DFT results

## RuCo₄Si₁₀ (#139)
DFT (PBE) results
DOS within ~0.4 eV of EF: 0.402 states/eV per atom

## NbW₂MoSe₈ (#187)
GFN1-xTB (tight binding) results
DOS within ~0.4 eV of EF: 0.277 states/eV per atom

## Ti3W2Al11 (P4mm), -2.4% uniaxial strain along [110]
DFT-LDA results
DOS within ~0.4 eV of EF: 0.399 states/eV per atom

## MgMn2S4 (Fd-3m)
DFT (PBE) results
DOS within ~0.4 eV of EF: 0.597 states/eV per atom
degree of spin polarisation around EF: -78.03 %
largest single-site spin moment (m_max): 1.979 Bohr magnetons

## Cu₄GeSiO₈ (#82)
DFT (PBEsol) results
DOS within ~0.4 eV of EF: 0.693 states/eV per atom
degree of spin polarisation around EF: -36.59 %
largest single-site spin moment (m_max): 0.465 Bohr magnetons

## Pb₃ZrNb₂O₉ (#8)
DFT (PBE) results
DOS within ~0.4 eV of EF: 0.297 states/eV per atom

## CoNi3Ge8 (P4/mmm), on the lattice of CoNi3Si8
DFT (PBE) results
DOS within ~0.4 eV of EF: 0.255 states/eV per atom

## TiNbO₄ (#31), (100)-plane biaxial strain: -2.4%
DFT (PBE) results
DOS within ~0.4 eV of EF: 0.483 states/eV per atom

## Mo₇RuN₈ (#164)
DFT (PBEsol) results
DOS within ~0.4 eV of EF: 0.483 states/eV per atom

## W6ZnSiSe6 (P-6)
WC results
DOS within ~0.4 eV of EF: 0.292 states/eV per atom

## HfZrSiGe (#6)
DFT (PBEsol) results
DOS within ~0.4 eV of EF: 0.338 states/eV per atom

## Ti3Ta3Al2C4 (P-3m1), +1.5% shear strain between [1-100] and [0001]
DFT (PBEsol) results
DOS within ~0.4 eV of EF: 0.312 states/eV per atom
E(ε) − E(0): 1.421 meV per atom
shear stress σs: 2.378 GPa

## Ta₂NbVSi₂ (#156)
TPSS results
DOS within ~0.4 eV of EF: 0.545 states/eV per atom

## Ti8Si5Ge3 (P2/m), +1.5% biaxial strain in the (001) plane
r2SCAN meta-GGA results
DOS within ~0.4 eV of EF: 0.520 states/eV per atom

## PbRuO₄ (#113), (100) in-plane biaxial strain of -3%, no out-of-plane cell relaxation
DFT (PBEsol) results
remark: doubtful: the average over energy may be far from the value at the Fermi level itself, and can even change the other way
DOS within ~0.4 eV of EF: 0.430 states/eV per atom

## CoNiSi₄ (#166), under uniaxial strain of -2.4% in the [0001] direction
DFT (PBE) results
DOS within ~0.4 eV of EF: 0.218 states/eV per atom
E(ε) − E(0): 6.636 meV per atom
uniaxial stress (tension positive): -6.762 GPa

## GaIn₂As₃ (#63), under 4 GPa
DFT-LDA results
DOS within ~0.4 eV of EF: 0.440 states/eV per atom

## TaMo₂N₃ (#164), (101̄0)-plane biaxial strain: +1.5%
DFT (PBE) results
DOS within ~0.4 eV of EF: 0.428 states/eV per atom

## Nb₃WO₈ (#12)
TPSS results
remark: doubtful: the average over energy may be far from the value at the Fermi level itself, and can even change the other way
DOS within ~0.4 eV of EF: 0.440 states/eV per atom

## W₂V₂Ge₃Si₅ (#6)
optB88-vdW results
DOS within ~0.4 eV of EF: 0.345 states/eV per atom

## HfNbN₂ (#40)
r2SCAN meta-GGA results
DOS within ~0.4 eV of EF: 0.347 states/eV per atom
ΔE relative to the P6̄m2 configuration: -17.15 meV per atom

## Hf2Zr2Ti3N7 (R3m), +1.5% biaxial strain in the (0001) plane
r2SCAN+rVV10 results
DOS within ~0.4 eV of EF: 0.340 states/eV per atom

## NbSeTe (#156), (0001)-plane biaxial strain: +0.75%
PBE+D3(BJ) results
remark: doubtful
DOS within ~0.4 eV of EF: 0.751 states/eV per atom

## Ti₃VO₈ (#21), ε = -3% along [100], all other strain components zero
DFT (PBEsol) results
remark: doubtful
DOS within ~0.4 eV of EF: 0.277 states/eV per atom
degree of spin polarisation around EF: 84.70 %

## Ag₉InSn₂ (#187), (112̄0)-plane biaxial strain: -1.2%
DFT (PBEsol) results
DOS within ~0.4 eV of EF: 0.316 states/eV per atom

## Mo₂Ni₃P (#194)
DFT-LDA results
DOS within ~0.4 eV of EF: 0.846 states/eV per atom

## PdMnSb (#119), lattice parameters set to CuMnSb values
SCAN results
DOS within ~0.4 eV of EF: 0.372 states/eV per atom
largest single-site spin moment (m_max): 4.095 Bohr magnetons
measured: unstrained PdMnSb (F-43m): ordered moment 3.95 μB (for Mn, XMCD sum rules)

## CuMnV₂S₇ (#5)
DFT (PBEsol) results
DOS within ~0.4 eV of EF: 0.546 states/eV per atom
degree of spin polarisation around EF: 10.19 %
largest single-site spin moment (m_max): 3.112 Bohr magnetons

## CuIr₂P₂I₂ (#216)
DFT-LDA results
remark: doubtful
DOS within ~0.4 eV of EF: 0.501 states/eV per atom

## Hf₃C₂N (#12), (010) in-plane biaxial strain of +2.25%, no out-of-plane cell relaxation
r2SCAN meta-GGA results
DOS within ~0.4 eV of EF: 0.183 states/eV per atom
E(ε) − E(0): 23.91 meV per atom
avg. in-plane stress (+ = tension): 13.56 GPa

## ordered Zr₀.₅Ti₀.₅Si₂ (#12), (010) in-plane biaxial strain of +1%, no out-of-plane cell relaxation
r2SCAN meta-GGA results
DOS within ~0.4 eV of EF: 0.285 states/eV per atom
E(ε) − E(0): 2.731 meV per atom
avg. in-plane stress (+ = tension): 2.935 GPa

## Ni5AuZn6 (Pmmm), +1% biaxial strain in the (100) plane
DFT (PBEsol) results
DOS within ~0.4 eV of EF: 0.356 states/eV per atom
E(ε) − E(0): 1.018 meV per atom
avg. in-plane stress (+ = tension): 1.192 GPa